First-principles data

crystal  symmetry  case  theory  remark  result  observed
Sr3Zn2O5  Immm  -  HISS  -  atomic volume 14.3 Å^3/atom  -
cubic intermetallic NbAgCo4  F-43m, cubic  -  RPA@PBEsol  doubtful: it includes the strain energy of another functional's geometry  formation energy per atom 0.05 eV per atom  -
rhombohedral SrAlGaB2O7  R3, rhombohedral  -  optPBE-vdW  -  atomic volume 14.7 Å^3/atom  -
hexagonal SiSn  P-6m2, hexagonal  under biaxial strain of +1% in the (0001) plane  hybrid DFT (HSE06)  -  calculated minimum vertical band gap 0.569 eV  -
tetragonal lanthanum zinc phosphide (LaZn2P2)  I4/mmm, tetragonal  -  hybrid DFT (HSE06)  -  atomic volume 18.8 Å^3/atom  -
orthorhombic intermetallic ZnZr3  Pmmn, orthorhombic  -  WC  -  DOS within ~0.2 eV of E_F 1.010 states/eV per atom  -
orthorhombic intermetallic MnIrPtAu  Pmmm, orthorhombic  -  HSEsol  -  DOS within ~0.4 eV of E_F 0.594 states/eV per atom; highest spin moment of any atom 4.324 μ_B  -
orthorhombic intermetallic VRuCoPt  Pmmm, orthorhombic  -  DFT (r2SCAN)  -  ρ 13.13 g/cm^3; average distance from each atom to its closest neighbor 2.579 Å; mean nearest-neighbour (NN) distance of platinum for a coordination number of 12 2.630 Å; mean nearest-neighbour (NN) distance of cobalt for a coordination number of 12 2.630 Å  -
Cu2Sb-type MnAlGe  P4/nmm  at 20 GPa  DFT (LDA)  -  DOS within ~0.2 eV of E_F 0.598 states/eV per atom; spin polarization near the Fermi level -41.21 %; highest spin moment of any atom 1.750 μ_B  MnAlGe (P4/nmm) at ambient pressure: ordered moment = 1.4 μB (powder, for Mn, neutron diffraction)
tetragonal AgCuZnGeTe4  I-4, tetragonal  under biaxial strain of +1.5% in the (001) plane  LDA+SOC  -  DOS within ~0.2 eV of E_F 0.126 states/eV per atom  -
monoclinic BiAsTe2S  P2/m, monoclinic  -  PET-MAD-S 1.6+D3(BJ) (machine-learned potential)  -  wavenumber of the lowest-lying optical phonon at the Brillouin zone centre (negative if imaginary) -61.45 1/cm  -
cubic rubidium tantalum fluoride (RbTaF6)  Fm-3m, cubic  [001] axis strained uniaxially by -1%  SG4  -  E_strain 0.576 meV/atom; uniaxial stress (+ tensile, − compressive) -0.342 GPa  -
trigonal barium calcium silver arsenide (BaCaAg2As2)  P-3m1, trigonal  -  DFT (PBEsol)  -  bulk elastic modulus 56 GPa  -
tungstenite (WS2)  P6_3/mmc, hexagonal  +6.75% shear deformation between [0001] and [1-100]  PET-MAD-S 1.6+D3(BJ) (machine-learned potential)  -  E_strain -2.955 meV/atom; shearing stress 0.474 GPa  -
orthorhombic lanthanum nitride (LaN)  Fddd, orthorhombic  in the LaO lattice  DFT (r2SCAN)  -  DOS within ~0.4 eV of E_F 0.299 states/eV per atom  -
tetragonal barium copper selenide (BaCu2Se2)  I4_1/amd, tetragonal  -  DFT (PBEsol)  -  atomic volume 26.8 Å^3/atom  BaCu2Se2 (Pnma): volume = 21.78 Å³/atom (diffraction)